{"formula": "tetragonal PbCo4Th", "sg": "I-4m2", "xc": "r2SCAN meta-GGA", "E_form [eV atom⁻¹]": 0.08}
{"formula": "triclinic Ga3ZnON3", "sg": "P1", "xc": "DD-RSH-CAM with spin-orbit coupling", "calculated bandgap [eV]": 3.20}
{"formula": "rhombohedral Mg4Ca2Sr5O5N4", "sg": "R3m", "xc": "r2SCAN meta-GGA", "r2SCAN-calculated ε_inf": 4.25}
{"formula": "hexagonal InZr4C2", "sg": "P63/mmc", "case": "neutral C vacancy, C-rich", "xc": "r2SCAN meta-GGA", "defect formation enthalpy ΔH_f [eV]": 3.38}
{"formula": "orthorhombic Ti11CuO24", "sg": "Immm", "xc": "r²SCAN+U", "E_form [eV atom⁻¹]": -3.03}
{"formula": "CoSn-type InNi", "case": "(0001) surface", "xc": "RPBE", "E_ads(H) from RPBE [eV]": -0.68}
{"formula": "Zr2Si2AsS", "sg": "P4/nmm", "xc": "r2SCAN meta-GGA", "crystal density [g/cm³]": 5.44, "E_hull (compound itself excluded from the hull) [meV/atom]": 25, "cohesive energy [eV atom⁻¹]": 5.52, "density of states at the Fermi level [per eV per atom]": 0.19}
{"formula": "orthorhombic Ni2Sc3Si3", "sg": "Cmcm", "case": "(001) surface, no spin", "xc": "r2SCAN meta-GGA", "surface energy [J/m^2]": 1.60}
{"formula": "tetragonal Gd2Ge2O7 (gadolinium pyrogermanate)", "sg": "P41212", "xc": "BEEF-vdW", "volume [Å3/atom]": 14.1, "measured": "Gd2Ge2O7 (P1): volume = 13.02 Å³/atom (diffraction)"}
{"formula": "rhombohedral CdMgSr3Sb2Te2", "sg": "R3m", "case": "neutral Te vacancy", "xc": "r²SCAN+rVV10", "change in total supercell magnetisation on introducing a vacancy [μ_B]": 0.00}
{"formula": "tetragonal VCu2AgTe4", "sg": "P-42m", "case": "H interstitial", "xc": "r²SCAN+rVV10, against HSE06's band edges", "donor ionisation energy (E_C − E_D) [eV]": 0.62, "acceptor transition level relative to the valence band maximum [eV]": 0.51, "depth ΔE of the deepest defect level from the closer of E_c and E_v [eV]": 0.51, "formation energy of interstitial H⁺ with the Fermi level at the valence band maximum [eV]": 1.39}
{"formula": "cubic InPtCaLi", "sg": "F-43m", "xc": "r2SCAN meta-GGA", "E_form [eV atom⁻¹]": -0.68}
{"formula": "tetragonal Co2PaSi2", "sg": "I4/mmm", "case": "(103) surface", "xc": "r2SCAN meta-GGA", "workfunction [eV]": 4.24}
{"formula": "tetragonal Au2W3Ta2", "sg": "I4/mmm", "xc": "DFT (PBEsol)", "E_form [eV atom⁻¹]": -0.07}
{"formula": "Ni7Cu4Sn3Sb5", "sg": "Amm2", "xc": "r2SCAN meta-GGA", "volume [Å3/atom]": 16.1}
{"formula": "IrOs2O6", "sg": "Pnnm", "xc": "r2SCAN meta-GGA", "remark": "the magnetic order is undecided", "magnetic moment per atom [μB per atom]": 0.00}